According to DFT (r2SCAN), 3R-ZrCl2 has an atomic volume of 22.6 Å³ per atom. Measurements on it find a volume of 21.33 Å³/atom (diffraction).
According to DFT (r2SCAN), Ga4Pt2Sc (R-3m, #166) has an atomic volume of 16.6 Å³ per atom.
According to DFT (r2SCAN), TaMo4C (P213) has an atomic volume of 14.3 Å³ per atom.
At the r2SCAN+rVV10 level, B24C3O2 (Cm, #8) shows an atomic volume of 7.2 Å³ per atom.
According to r2SCAN+U+rVV10, AlNi2BiO6 (R3, #146) has an atomic volume of 10.5 Å³ per atom.
At the DFT (r2SCAN) level, CrTaC (Cm, #8) shows an atomic volume of 12.7 Å³ per atom.
At the r2SCAN+U level, TiCrCuO4 (Cm, #8) shows an atomic volume of 10.9 Å³ per atom.
At the DFT (r2SCAN) level, TiZrGe2N5 (P21/m, #11) shows an atomic volume of 11.9 Å³ per atom.
According to DFT (r2SCAN), Sn5Co4 (Pnma, #62) has an atomic volume of 17.8 Å³ per atom.
According to r2SCAN+U, Ba2FeCrO5 (Cm) has an atomic volume of 15.6 Å³ per atom.
According to DFT (r2SCAN), NbHfBa2Te6 (P4/mmm, #123) has an atomic volume of 34.9 Å³ per atom.
According to DFT (r2SCAN), Al2B5 (P-3m1, #164) has an atomic volume of 8.8 Å³ per atom.
According to r2SCAN+U, CuLi2O2 (Immm, #71) has an atomic volume of 9.7 Å³ per atom. As measured, it has a volume of 9.80 Å³/atom (diffraction).
At the DFT (r2SCAN) level, Ti3GaN4 (R-3m, #166) shows an atomic volume of 10.1 Å³ per atom.
According to DFT (r2SCAN), SnGaCuGeAs4 (I-4, #82) has an atomic volume of 23.5 Å³ per atom.
At the r2SCAN+rVV10 level, CuGe2Sb2 (P-3m1) shows an atomic volume of 23.9 Å³ per atom.
At the r2SCAN+rVV10 level, SnNiSb2S6 (P21/c, #14) shows an atomic volume of 21.7 Å³ per atom.
At the r2SCAN+rVV10 level, ReYNSeF2 (P-1, #2) shows an atomic volume of 16.5 Å³ per atom.
At the DFT (r2SCAN) level, Y2Sr3Sb4 (R3c, #161) shows an atomic volume of 33.6 Å³ per atom.
According to DFT (r2SCAN), Ti2MnAl (Fm-3m) has an atomic volume of 14.6 Å³ per atom.
At the DFT (r2SCAN) level, Si3N4 (P-3m1, #164) shows an atomic volume of 9.7 Å³ per atom. Experiment gives Si3N4 (P63/m) a volume of 10.42 Å³/atom (diffraction).
At the DFT (r2SCAN) level, IrSc2SrO6 (P63/m, #176) shows an atomic volume of 13.1 Å³ per atom.
At the DFT (r2SCAN) level, TiPtCu2 (P21/m) shows an atomic volume of 13.6 Å³ per atom.
According to r2SCAN+rVV10, Fe2As (P4/nmm) has an atomic volume of 13.8 Å³ per atom. In the lab, it shows a volume of 13.10 Å³/atom (diffraction).
According to DFT (r2SCAN), Al2ZnNaN3 (P21/c, #14) has an atomic volume of 11.5 Å³ per atom.
At the r2SCAN+rVV10 level, CSb7 (Fmmm) shows an atomic volume of 27.1 Å³ per atom.
At the r2SCAN+U level, TaCo7O12 (P1, #1) shows an atomic volume of 9.8 Å³ per atom.
According to DFT (r2SCAN), CrBaS3 (Immm, #71) has an atomic volume of 26.0 Å³ per atom.
According to DFT (r2SCAN), Sr3Ba2O5 (Cmcm, #63) has an atomic volume of 18.4 Å³ per atom.
According to DFT (r2SCAN), TiWN2 (P4/mmm) has an atomic volume of 9.8 Å³ per atom.
According to DFT (r2SCAN), Ca3As2 (Pnma, #62) has an atomic volume of 27.1 Å³ per atom.
According to r2SCAN+rVV10, WAsO4 (Pmm2, #25) has an atomic volume of 15.7 Å³ per atom.